HfZr3S2Se6 (Pm); GFN1-xTB (tight binding) (remark: doubtful: it relaxed to a cell whose proportions differ from the given one's by over 8%); volume: 24.0 Å³/atom
C16 Zr2Ni, +1.5% biaxial strain in the (100) plane; EAM (force field); volume: 17.9 Å³/atom [lab value: unstrained Zr2Ni (I4/mcm): volume = 18.47 Å³/atom (diffraction)]
Sr3TiRu2O9 (Cmmm), +1.5% uniaxial strain along [100]; SevenNet-0 (machine-learned potential); volume: 12.5 Å³/atom
bismuth sulphide (R-3m); SevenNet-l3i5+D3(BJ) (machine-learned potential); volume: 25.1 Å³/atom [lab value: Bi2S3 (Pnma): volume = 25.35 Å³/atom (diffraction)]
Mg2ZrSiO6 (R3); PBE; volume: 10.3 Å³/atom
Ta2Nb3N5 (Cm), +2% biaxial strain in the (001) plane; PET-MAD-S 1.6 (machine-learned potential); volume: 11.2 Å³/atom
Cu2GaAlO4 (P-3m1); PBEsol; volume: 10.4 Å³/atom
Mg2SnGeO6 (R3); PBEsol; volume: 10.5 Å³/atom
Co3Cu (P-3m1), +1.5% biaxial strain in the (11-20) plane; PBEsol; volume: 10.8 Å³/atom
C (Fd-3m), -1% biaxial strain in the (001) plane; PBE; volume: 5.6 Å³/atom [lab value: unstrained C (Fd-3m): volume = 5.67 Å³/atom (313 K, diffraction)]
ordered Al0.75In0.25P (P-43m); PBEsol; volume: 21.6 Å³/atom
elemental sodium (Im-3m); SevenNet-0 (machine-learned potential); volume: 37.2 Å³/atom [lab value: volume = 39.49 Å³/atom (293 K, diffraction)]
CdZn3O4 (Cm), -1% biaxial strain in the (100) plane; MACE-MPA-0 (machine-learned potential); volume: 13.3 Å³/atom
In3SbP2 (I-4m2); PET-OMat-S (machine-learned potential); volume: 29.6 Å³/atom
Sn6SSe3Te2 (C2/m); PET-OMat-S (machine-learned potential); volume: 29.0 Å³/atom
TaVO5 (I4mm); PBE; volume: 17.1 Å³/atom [lab value: TaVO5 (Pnma): volume = 16.19 Å³/atom (diffraction)]
GeSb2SeTe3 (Imm2), at 2 GPa; PBEsol; volume: 28.5 Å³/atom
Cr3GaB4 (Pmmm), +1.2% biaxial strain in the (001) plane; SevenNet-l3i5 (machine-learned potential); volume: 9.0 Å³/atom
Hf3Ta2 (P3m1); MACE-MPA-0 (machine-learned potential); volume: 20.7 Å³/atom
ordered AlP0.4As0.6 (R3m); MACE-MPA-0+D3(BJ) (machine-learned potential); volume: 21.7 Å³/atom
WO3 (Cmcm); optB88-vdW; volume: 16.0 Å³/atom [lab value: WO3 (P21/c): volume = 13.24 Å³/atom (diffraction)]
RuIrCuAl (P4mm); PBE; volume: 13.4 Å³/atom
fluorite-type Al2Cu (Fm-3m), -3% biaxial strain in the (001) plane; PET-OMat-S (machine-learned potential); volume: 15.6 Å³/atom [lab value: unstrained Al2Cu (I4/mcm): volume = 14.96 Å³/atom (diffraction)]
Pb6S5Se (P-3m1), +4.5% biaxial strain in the (0001) plane; PBE; volume: 28.7 Å³/atom